Calculated properties

When Al0.25Ga0.75N (alloy, amorphous) is measured, the optical gap is 4.1 eV (film, from transmission cutoff near 300 nm, UV-visible transmission).
Task: estimate the HSE06@PBE result for Ga3AlN4 (#156).
Answer: calculated band gap 3.62 eV

Task: estimate the r2SCAN+rVV10 result for Zn3Bi2S2Cl8 (C2/m).
Answer: calculated band gap 3.00 eV

Task: estimate the DFT (PBE) result for Cu3TaSe2S2 (#35) (+2% (001) biaxial strain).
Answer: calculated band gap 1.62 eV

Q: What does revPBE give for Pb2HfTiO6 (#99)?
A: The calculated band gap is 2.55 eV.

Task: estimate the DFT (r2SCAN) result for Pb3S2Se (#164) (ε_[11-20] = +0.75%, uniaxial).
Answer: calculated band gap 0.51 eV

Q: What does hybrid DFT (HSE06) give for Ge7Si3 (#160)?
A: The calculated band gap is 1.04 eV.

Task: estimate the LAK result for SnSi3O8 (C2) (on the lattice of GeSi3O8).
Answer: calculated band gap 4.26 eV

Task: estimate the optB86b-vdW result for GeAs2S2Te2 (R3m) (remark: doubtful: the gap is so narrow that the bands may be crossed or inverted).
Answer: calculated band gap 0.11 eV

As measured, InP (F-43m) has a band gap of 1.35 eV (sphalerite, at Γ).
Q: What does PBE0@PBE give for InP?
A: The calculated band gap is 2.02 eV.

Q: What does HSE06@PBE give for a nanosheet of GeSb2Te4 (uniaxial strain of -1% in the sheet plane, transverse to the shortest primitive vector)?
A: The calculated band gap is 0.66 eV.

Q: What does DFT (r2SCAN) give for MgZnSn2O6 (#6) (ε_[010] = +1.5%, uniaxial)?
A: The calculated band gap is 0.86 eV.

Task: estimate the hybrid DFT (HSE06) result for a nanosheet of HfSSe (at the lattice parameters of PtSSe).
Answer: calculated band gap 1.26 eV

Q: What does LAK give for Ti5C2N3 (C2/m) (+0.5% biaxial strain in the (001) plane)?
A: The calculated band gap is 0.00 eV.

Task: estimate the HSE06@PBE result for Li2Sr2CTe (#31).
Answer: calculated band gap 1.18 eV

Q: What does DFT-LDA give for MoSbBr (#187) (P = 1 GPa)?
A: The calculated band gap is 0.00 eV.

Q: What does DFT (PBE) give for a sheet of ZrSn2S6?
A: The calculated band gap is 0.95 eV.

Task: estimate the DFT (PBEsol) result for CsRbGe2Cl6 (Pm) (+1.6% uniaxial strain along [100], other dimensions held).
Answer: calculated band gap 3.63 eV

Q: What does HSE03 give for Al2ZrO5 (#63) (+1% (001) biaxial strain)?
A: The calculated band gap is 6.16 eV.

Task: estimate the revTPSS result for TiRuO3 (#161).
Answer: calculated band gap 0.53 eV

Experimentally, GeS0.25Se0.75 (alloy, Pnma) has a band gap of 1.27 eV (nanostructure, diffuse reflectance).
Task: estimate the HSE06@PBE result for Ge4SSe3 (Pmc21) (-3% uniaxial strain along [100], other dimensions held).
Answer: calculated band gap 0.97 eV

Task: estimate the PBEsol0 result for In8SeSTe6 (#35) (P = 4.5 GPa).
Answer: calculated band gap 0.00 eV

Q: What does hybrid DFT (HSE06) give for a nanosheet of Hf2Ti2S4TeSe3?
A: The calculated band gap is 0.60 eV.

Q: What does r2SCANh give for Al5InN6 (#164) ([1-100]–[0001] shear strain: +1.8%)?
A: The calculated band gap is 4.50 eV.

Task: estimate the DFT (r2SCAN) result for a nanosheet of GeTe.
Answer: calculated band gap 1.02 eV